Simulation summary

Mo$_2$RuNi intermetallic [No. 25] was studied in HSE06, where its average volume per atom equals 13.6 Å³ per atom. In experiments on unstrained V2O5 (Pmmn), the volume is 12.65 Å³/atom (diffraction). Within r2SCAN+D3(BJ), beta-V$_2$O$_5$ (biaxial ε$_∥$ = +1.2%, (001) plane) is found to have an average volume per atom of 11.3 Å³ per atom. calcium zinc telluride (CaZn$_3$Te$_4$) [No. 115] was studied in LDA, where its hole effective mass m$_h$* harmonically averaged over directions equals 0.693 m_e. Within rVV10, RuAl$_3$ intermetallic [No. 223] is found to have a density of states within about 0.2 eV of the Fermi energy of 0.376 states/eV per atom. In experiments on HfPd (Cmcm), a = 3.33, b = 10.34, c = 4.29 Å (polycrystal, Rietveld refinement, on the paper's own axes). Within r²SCAN, HfPd intermetallic [No. 63] is found to have a crystal density of 12.80 g/cm^3, an average nearest-neighbor distance of 2.764 Å, an a-axis lattice constant of 3.304 Å, a cell length b of 10.28 Å, a c-axis length of 4.352 Å and a mean bond length between the Hf site and its 7 nearest neighbours of 2.814 Å. ordered Ga$_{0.4}$Al$_{0.6}$P [No. 160] (at p = 2 GPa) was studied in MACE-MPA-0 (machine-learned potential), where its average volume per atom equals 20.3 Å³ per atom. Within HSE06, TlSe-type In$_{0.5}$Ga$_{0.5}$Te [No. 140] (biaxial ε$_∥$ = +1%, (110) plane) is found to have a theoretical band-gap energy of 0.26 eV. Within PBEsol, Nb$_2$Li$_2$Se$_3$O [No. 156] is found to have a lowest optical phonon frequency at Γ (imaginary shown as negative) of -64.55 cm-1, an average high-frequency dielectric constant of 12.17 and a long-wavelength index of refraction (isotropic average) of 3.489. ordered Mg$_{0.2}$Cd$_{0.2}$Zn$_{0.6}$Se [No. 160] was studied in SG4, where its E$_{form}$ equals -0.69 eV/atom. Pb$_2$ZnBeSbPAs$_2$ [No. 1] was studied in r2SCAN+SOC, where its E$_{form}$ equals -0.05 eV/atom. Within LDA, tetragonal Ag1 N1 Ti2 Zr1 [P4/mmm] (remark: without LO-TO splitting) is found to have a highest optical phonon frequency at Γ of 657 cm-1. Within PET-MAD-S 1.6+D3(BJ) (machine-learned potential), In$_2$SbBi [No. 122] is found to have an E$_{form}$ of -0.13 eV/atom. Within LDA, cobalt magnesium antimonide (CoMgSb) [No. 216] is found to have a density of states within about 0.2 eV of the Fermi energy of 0.842 states/eV per atom and a ⟨v$_F$⟩ of 4.685 10⁵ m/s. Within MACE-MPA-0 (machine-learned potential), calcium yttrium selenide (CaYSe$_2$) [No. 123] (remark: without LO-TO splitting) is found to have a highest optical phonon frequency at Γ of 200 cm-1. Within PBEsol, GeSiC [No. 156] (uniaxially strained by -3% along [0001], zero transverse strain) (remark: without LO-TO splitting) is found to have a highest optical phonon frequency at Γ of 769 cm-1. Within PBEsol, magnesium scandium niobium oxide (Mg$_2$ScNbO$_6$) [No. 12] (remark: doubtful: two programs disagree under PBEsol) is found to have a lowest optical phonon frequency at Γ (imaginary shown as negative) of 35.96 cm-1.